Simulation summary

1. MnSn$_2$ in I4/mcm: r2SCAN volume 21.5 Å³/atom; vs experiment: volume 19.94 Å³/atom (157 K, diffraction)
2. BaZn$_2$Ni in R-3m: LDA energy of formation -0.19 eV/atom